r2SCAN+U predicts that triclinic K<sub>2</sub>Co(H<sub>2</sub>P<sub>2</sub>O<sub>7</sub>)<sub>2</sub>·2H<sub>2</sub>O [P-1] has a magnetic moment per atom of 0.10 μB per atom.
r²SCAN gives CoTi2Se4 [C2/m] a magnetic moment per atom of 0.00 μB per atom.
r2SCAN+U predicts that monoclinic CaCoF<sub>5</sub> (calcium cobalt fluoride) [C2/c] has a magnetic moment per atom of 0.00 μB per atom.
r2SCAN+U gives Mg8V5O16 [P1] a magnetic moment per atom of 0.00 μB per atom.
r2SCAN+U predicts that SrMo2O2(P2O7)2 [P21/c] has a magnetic moment per atom of 0.00 μB per atom.
r2SCAN+U gives CrReO4 [C2/m] a magnetic moment per atom of 0.00 μB per atom.
r²SCAN gives triclinic Gd<sub>4</sub>Zr<sub>3</sub>O<sub>12</sub> (gadolinium zirconium oxide) [P-1] a magnetic moment per atom of 0.00 μB per atom.
r²SCAN gives In2Ru2O7 [Fd-3m] a magnetic moment per atom of 0.00 μB per atom.
r2SCAN+U gives tetragonal ZnV<sub>2</sub>O<sub>4</sub> (zinc vanadium oxide) [I4<sub>1</sub>/a] a magnetic moment per atom of 0.00 μB per atom.
r2SCAN+U predicts that triclinic Na<sub>4</sub>CoO<sub>4</sub> (sodium cobalt oxide) [P-1] has a magnetic moment per atom of 0.00 μB per atom.
r²SCAN predicts that berthierite (FeSb<sub>2</sub>S<sub>4</sub>) has a magnetic moment per atom of 0.00 μB per atom.
r2SCAN+U gives quadruple perovskite Cr<sub>4</sub>Mn<sub>3</sub>LaO<sub>12</sub> a magnetic moment per atom of 0.00 μB per atom.
r²SCAN predicts that Cu4O3 [I41/amd] has a magnetic moment per atom of 0.00 μB per atom.
r2SCAN+U predicts that orthorhombic AgFeF<sub>4</sub> (silver iron fluoride) [Cmcm] has a magnetic moment per atom of 0.00 μB per atom.
r2SCAN+U predicts that Sc3MoO7 [C2221] has a magnetic moment per atom of 0.09 μB per atom.
r²SCAN predicts that cubic Cr<sub>4</sub>SnSe<sub>8</sub> (chromium tin selenide) [F-43m] has a magnetic moment per atom of 0.92 μB per atom.
r2SCAN+U predicts that tetragonal CrFeTeO<sub>6</sub> [P4<sub>2</sub>nm] has a magnetic moment per atom of 0.22 μB per atom.
r2SCAN+rVV10 predicts that tetragonal PaCl<sub>4</sub> (protactinium chloride) [I4<sub>1</sub>/amd] has a magnetic moment per atom of 0.00 μB per atom.
r2SCAN+U predicts that cubic ScCrF<sub>6</sub> (scandium chromium fluoride) [Fm-3m] has a magnetic moment per atom of 0.00 μB per atom.
r2SCAN+U gives orthorhombic VCaSi<sub>4</sub>O<sub>11</sub> [Pna2<sub>1</sub>] a magnetic moment per atom of 0.00 μB per atom.
r2SCAN+U predicts that Ba2TaVO6 [I4/mmm] has a magnetic moment per atom of 0.00 μB per atom.
r2SCAN+U predicts that monoclinic NiV<sub>3</sub>O<sub>8</sub> (nickel vanadium oxide) [C2] has a magnetic moment per atom of 0.00 μB per atom.
r2SCAN+U gives rhombohedral Ti<sub>2</sub>MnGeO<sub>6</sub> [R3] a magnetic moment per atom of 0.00 μB per atom.
r²SCAN gives La3FeAlS7 [P63] a magnetic moment per atom of 0.00 μB per atom.
r²SCAN gives Cs2AgF4 [Cmce] a magnetic moment per atom of 0.14 μB per atom. Experiment gives it a saturation moment per atom of 0.1143 μB (K2NiF4-type layered perovskite, powder, 5 K, field-magnetization scan).
r2SCAN+U gives rhombohedral BaMnS<sub>2</sub>O<sub>8</sub> [R-3] a magnetic moment per atom of 0.42 μB per atom.
r²SCAN predicts that cubic Sr<sub>2</sub>AlRuO<sub>6</sub> (strontium aluminum ruthenium oxide) [Fm-3m] has a magnetic moment per atom of 0.00 μB per atom.
r²SCAN predicts that hexagonal YbEuSi<sub>4</sub>N<sub>7</sub> [P6<sub>3</sub>mc] has a magnetic moment per atom of 0.00 μB per atom.
r2SCAN+U gives HfVO4 [P2/c] a magnetic moment per atom of 0.00 μB per atom.
r2SCAN+U+rVV10 predicts that MnRe2O8 [C2/m] has a magnetic moment per atom of 0.00 μB per atom.
r²SCAN predicts that La6MnGe2S14 [P3] has a magnetic moment per atom of 0.00 μB per atom.
r2SCAN+U gives BiCrTeO6 [P-31c] a magnetic moment per atom of 0.00 μB per atom.